* ordered In0.5Al0.5P0.25As0.75 [P-4m2], biaxial ε_∥ = +1%, (110) plane: r2SCAN meta-GGA cell volume per atom 25.1 Å3/atom
* TaW2Mo [Pm]: LDA (VWN) density of states within about 0.2 eV of the Fermi energy 0.394 states/eV per atom, average Fermi velocity 7.575 10⁵ m/s
* CrIr5 [P-62m]: DFT (PBEsol) lattice constant a 4.685 Å, cell parameter along the c axis 4.295 Å, volumetric mass density 20.61 g cm⁻³, nearest-neighbor distance averaged over all atoms 2.649 Å
* ordered TiPtSn0.75Si0.25 [Amm2]: rev-vdW-DF2 computed bandgap energy 0.82 eV
* ordered BeSi0.5Ge0.5P1.5Sb0.5 [P1]: DFT (PBEsol) aggregate shear-wave velocity V_S 3.959 km/s, Debye temperature from elastic constants 492.6 K
* cubic strontium chloride: HSE06 hybrid DFT computed bandgap energy 6.75 eV [measured: band gap 7.5 eV (Cl K and L2)]
* VPtSi [Pnma]: DFT (PBEsol) (remark: not the ground state) density of states within about 0.4 eV of the Fermi energy 0.725 states/eV per atom, spin polarization P close to the Fermi level 29.03 %, largest local magnetic moment (spin contribution) 0.802 Bohr magnetons
* CsPtH2 [Cmcm]: PET-MAD-S 1.6 (machine-learned potential) (remark: without LO-TO splitting) ω_max(Γ) 1558 cm^-1
* Al6N5P [P31m]: PET-MAD-S 1.6+D3(BJ) (machine-learned potential) formation energy from the elements -1.38 eV/atom
* HgPbSe [P3m1]: PBEsol+D3(BJ) computed bandgap energy 0.00 eV
* TlTeS [P1], biaxial ε_∥ = +0.75%, (001) plane: DFT (PBEsol) cell volume per atom 28.9 Å3/atom
* Lu2S2BrI [Pmm2]: PET-OMat-S+D3(BJ) (machine-learned potential) formation energy from the elements -2.10 eV/atom
* Hg3ZnSTe3 [R3m], +2.4% biaxial strain in the (11-20) plane, other dimensions held: MVS computed minimum direct energy gap 1.043 eV
* In4S2TeSe3 [P1]: DFT (PBEsol) (remark: doubtful) mean electronic dielectric constant ε_∞ 8.276, directionally averaged long-wavelength refractive index 2.877
* MgZrGa2 [P4/mmm]: vdW-DF-C09 computed bandgap energy 0.00 eV
* CsGaPH [P3m1]: r²SCAN+D4 formation energy from the elements -0.44 eV/atom